Compound, Space group, Functional, Result, experimental value
RbLa2Br7, Cmmm, r2SCAN+rVV10, principal component of the electric field gradient at the rubidium site -1.32 ×10²¹ V/m²; asymmetry parameter of the electric field gradient at Rb 0.97; abs(C_Q) for Rb 4.25 MHz; max. NQR freq. (Rb) 2.44 MHz; principal component of the electric field gradient at the lanthanum site 4.21 ×10²¹ V/m²; asymmetry parameter of the electric field gradient at La 0.75, -
C20H22Br2I2N8O4S2, P-1, r2SCAN+rVV10, energy spacing of the two uppermost valence bands 0.06 eV, -
KTlSeO3, P-3m1, r²SCAN, electron mass m* in the basal (ab) plane 0.80 m_e; electron effective mass along c 0.65 m_e, -
LiYSn, Pnma, r²SCAN, calculated bandgap 0.00 eV, -
Y4Rh2Pd, R-3m, r²SCAN, principal component of the electric field gradient at the rhodium site -1.23 ×10²¹ V/m²; asymmetry parameter of the electric field gradient at Rh 0.00; principal component of the electric field gradient at the palladium site -0.69 ×10²¹ V/m²; asymmetry parameter of the electric field gradient at Pd 0.00; abs(C_Q) for Pd 11.0 MHz; max. NQR freq. (Pd) 3.31 MHz, -
AcNiRuO6, P312, r2SCAN+U shifted to the HSE06 gap, ordinary index n_o at 589 nm (E ⊥ c) 2.92; refractive index along the c axis at 589 nm 2.75, -
Nb3Ru2Au, P4/mmm, r²SCAN, NN Nb–Ru separation 2.65 Å; NN Nb–Au separation 2.95 Å, -
Y8AuTe4Se3, R-3m, r2SCAN+rVV10, real permittivity ε′ at 633 nm 0.14; imaginary part of the dielectric constant at a wavelength of 633 nm 7.1, -
CaMgS2, P4/mmm, r²SCAN, bulk modulus B_0 68 GPa, -
Ca2NiIO6, P21/c, r2SCAN+U, magnetization 0.11 T; Fermi-level spin polarization -45 %, -
AlOF, Pmmn, r2SCAN+rVV10, m_h* along a 0.60 m_e; m_h* (∥ b) 1.5 m_e, -
TiTaMn2Ir2Al2, P-4m2, r²SCAN, calculated E_g (insulating spin channel) 0.52 eV, -
LiBr·H2O, Pmma, r2SCAN+rVV10, volume per atom 12.5 Å3/atom, LiH2BrO (Cmcm): volume 12.80 Å³/atom (diffraction)
LaMo2O7F, P2/c, r2SCAN+SOC, valence-band spin splitting Δ_v 0.00 meV; linear-in-k valence-band spin-splitting parameter 0.00 eV Å; spin-orbit-induced spin splitting in the conduction band 0.00 meV; k-linear conduction-band spin-splitting coefficient 0.00 eV Å, -
Ba2Rh5Sb4, Fmmm, r²SCAN, unscreened Drude plasma energy 2.95 eV; smallest principal Drude plasma energy ħω_p 2.14 eV; lowest bulk plasmon energy 11.54 eV; opaque-surface solar absorptance α_sol 50 %; luminous transmittance of a 10 nm thick film 34 %; hyperbolic bandwidth 0.00 eV, -
WMnFe, R-3m, r²SCAN, bandgap calculated with spin–orbit coupling (SOC) 0.00 eV, -